Calculated properties

We ran PBE+D3(BJ) on Ta₂Se₄S in Cm, monoclinic and found that its cell volume per atom is 22 Å^3/atom.

When SnSi₂Ge₃N₈ in Pm, monoclinic is calculated with PBEsol, the cell volume per atom is 12 Å^3/atom.

When fcc Sc is calculated with LDA, the cell volume per atom is 23 Å^3/atom. Experimentally, it has a volume of 23.41 Å³/atom (diffraction).

We ran PBE on RbAlHf₂O₆ in P4/mmm, tetragonal and found that its cell volume per atom is 15 Å^3/atom.

We ran SevenNet-l3i5 (machine-learned potential) on ZrTaMo in Cmmm and found that its cell volume per atom is 19 Å^3/atom.

When tetragonal ZrAl₃ is calculated with r²SCAN, the cell volume per atom is 17 Å^3/atom. In the lab, it shows a volume of 17.34 Å³/atom (diffraction).

We ran PBE+D3(BJ) on Te11Se in C2 and found that its cell volume per atom is 32 Å^3/atom.

When In₂GaAs₃ in Cm, monoclinic is calculated with LDA, the cell volume per atom is 26 Å^3/atom.

When Nb₂CN in Pmmn, orthorhombic is calculated with PET-OMAD-S (machine-learned potential), the cell volume per atom is 11 Å^3/atom.

We ran r²SCAN on Sc₄Pd₃PtSb₄ in P4̄3m, cubic and found that its cell volume per atom is 21 Å^3/atom.

When fcc Ir is calculated with PBEsol, the cell volume per atom is 14 Å^3/atom. As measured, Ir (Fm-3m) has a volume of 14.15 Å³/atom (diffraction).

When MoWCSi in P31m is calculated with SevenNet-0 (machine-learned potential), the cell volume per atom is 13 Å^3/atom.

When Lu₂PtNiSb₂ in R3m, rhombohedral is calculated with PBEsol, the cell volume per atom is 21 Å^3/atom.

When ScAlO3 in R3c is calculated with SevenNet-0 (machine-learned potential), the cell volume per atom is 10 Å^3/atom. Experimentally, ScAlO3 (Pnma) has a volume of 9.30 Å³/atom (283 K, diffraction).

When Bi₂Sb₂Se₃Te₃ in C2/m, monoclinic is calculated with PBEsol, the cell volume per atom is 30 Å^3/atom.

We ran PET-OMAD-S (machine-learned potential) on Au₂Tl₃Ga in Fmm2, orthorhombic and found that its cell volume per atom is 23 Å^3/atom.